{"compound": "ZrSnS4", "space_group": "P2/m", "system": "sheet, 2 layers", "method": "r2SCANh", "computed smallest direct gap [eV]": 1.820}
{"compound": "YB6", "space_group": "Pm-3m", "system": "neutral N interstitial, 28-atom cell", "method": "revTPSS", "density of states within about 0.4 eV of the Fermi level [states/eV per atom]": 0.150}
{"compound": "MoWTaTi(010) surface", "space_group": "Cmm2", "system": "9.1 Å film", "method": "EAM (force field)", "surface energy [J/m2]": 2.01}
{"compound": "H2MgO2", "system": "freestanding sheet", "method": "GGA-PBEsol", "lattice constant a [Å]": 3.148, "height between the outermost atoms [Å]": 3.987, "mean distance from Mg to its 6 nearest neighbours [Å]": 2.088}
{"compound": "InScN2", "space_group": "P4/mmm", "method": "GGA-PBEsol", "bulk modulus [GPa]": 194}
{"compound": "Co2NiS4", "space_group": "I4_1/amd", "system": "Co-site Si, 1 in 8", "method": "RPBE", "remark": "doubtful: it includes the strain energy of another functional's geometry", "substitution energy [eV]": -0.29}
{"compound": "ZnMgO2", "system": "(001) slab, about 9 Å thick ({100} on the underlying cubic axes)", "method": "HSE06@PBE", "electron affinity [eV]": 3.02}
{"compound": "Ni2GeSi(010) surface", "space_group": "Pmc2_1", "system": "5.7 Å film", "method": "GGA-PBE", "surface energy [J/m2]": 1.86}
{"compound": "ZnMg2O3", "space_group": "P-3m1", "system": "O-site F (next to 3 Mg and 3 Zn), under +3% of biaxial strain in the (0001) plane ({111} on the underlying cubic axes), 1 in 12", "method": "r²SCAN", "computed widest gap near the Fermi level [eV]": 3.012, "computed gap between filled and empty levels [eV]": 0.000}
{"compound": "NbZrC2(11-20) surface", "space_group": "R-3m", "system": "4.8 Å film", "method": "GGA-PBEsol", "density of states within about 0.2 eV of the Fermi level [states/eV per atom]": 0.541}
{"compound": "wurtzite AlN", "space_group": "P63mc", "method": "r²SCAN", "lattice constant a [Å]": 3.107, "lattice constant c [Å]": 4.979, "expt.": "a = 3.11 Å (hP4)"}
{"compound": "ZnCd2Pt", "space_group": "P4/mmm", "method": "GGA-PBEsol", "density of states within about 0.4 eV of the Fermi level [states/eV per atom]": 0.348}
{"compound": "GaBa3N3(0001) surface", "space_group": "P6_3/m", "system": "11.4 Å film", "method": "LAK", "electron affinity [eV]": 2.10}
{"compound": "MnPSe3", "space_group": "C2/m", "system": "freestanding sheet, 1 layer", "method": "PET-OMat-S (machine-learned potential)", "remark": "doubtful: it includes the strain energy of another functional's geometry", "formation energy [eV/atom]": -0.27}
{"compound": "HfSSe", "space_group": "P3m1", "system": "freestanding sheet, 3 layers", "method": "PBE+D3(BJ)", "computed band gap [eV]": 0.61}
{"compound": "AlIn3P2As2", "space_group": "P1", "method": "r²SCAN", "density [g/cm³]": 4.735, "mean distance to the nearest neighbour [Å]": 2.476, "lattice constant a [Å]": 7.209, "lattice constant b [Å]": 8.333, "lattice constant c [Å]": 8.333, "mean distance from In to its 4 nearest neighbours [Å]": 2.592}
{"compound": "moganite (SiO2)", "space_group": "C2/c", "system": "(001) face, 10.3 Å film", "method": "LDA", "computed smallest direct gap [eV]": 2.553, "expt.": "bulk SiO2 (P42/mnm): optical gap = 8.75 eV (single crystal, 290 K, optical absorption threshold)"}
{"compound": "ZnCuO2", "space_group": "R3m", "system": "Zn-site In, 25% In", "method": "r²SCAN", "remark": "doubtful", "lattice constant c [Å]": 15.85}
{"compound": "orthorhombic PdS2", "space_group": "Pbca", "system": "(010) surface, 8.4 Å film", "method": "GGA-PBEsol", "surface energy [J/m2]": 0.64}
{"compound": "LuYMg", "space_group": "C2", "method": "GGA-PBEsol", "computed band gap [eV]": 0.00}
{"compound": "Al2TeSe", "space_group": "R3m", "system": "freestanding sheet, 1 layer", "method": "LDA", "computed smallest direct gap [eV]": 1.835}
{"compound": "NiSi2", "space_group": "Fm-3m", "system": "(111) surface, 12.4 Å film", "method": "GGA-PBEsol", "work function [eV]": 4.60, "expt.": "NiSi2 (Fm-3m): work function = 5.03 eV"}
{"compound": "Hf2S3Se", "space_group": "P3m1", "method": "r2SCAN+D3(BJ)", "lattice constant a [Å]": 3.663, "lattice constant c [Å]": 11.91}
{"compound": "AgPbSn", "space_group": "Fmmm", "system": "(110) surface, 9.9 Å film", "method": "r²SCAN", "remark": "doubtful: it includes the strain energy of another functional's geometry", "surface energy [J/m2]": 0.49}